Calculated properties

## GaHg$_{2}$CuSe$_{4}$ (space group I-4)
GAM results
cell volume per atom: 28 Å³/atom

## ordered Ga$_{0.6}$Al$_{0.4}$P$_{0.4}$Sb$_{0.6}$ (space group R3m)
optB88-vdW results
cell volume per atom: 27 Å³/atom

## NbTiC$_{2}$ (space group Pmm2)
optB86b-vdW results
cell volume per atom: 11 Å³/atom

## 3R-MoS$_{2}$ (space group R3m), +1% [1-100] uniaxial strain
rVV10 results
cell volume per atom: 19 Å³/atom
expt.: unstrained MoS2 (R3m): volume 17.61 Å³/atom (diffraction)

## CuNa$_{4}$KO$_{2}$Se (space group P4/mmm), +1.5% [001] uniaxial strain
r2SCAN+rVV10 results
cell volume per atom: 21 Å³/atom

## Ga$_{4}$Ti$_{2}$Lu (space group I4/mmm), +2.4% [001] uniaxial strain
rMS-RPBEl results
cell volume per atom: 18 Å³/atom

## ordered KGa$_{0.5}$In$_{0.5}$O$_{2}$ (space group P2/m)
vdW-DF3-opt2 results
cell volume per atom: 13 Å³/atom

## SnPb$_{4}$Te$_{5}$ (space group C2/m)
hybrid DFT (HSE06) results
cell volume per atom: 34 Å³/atom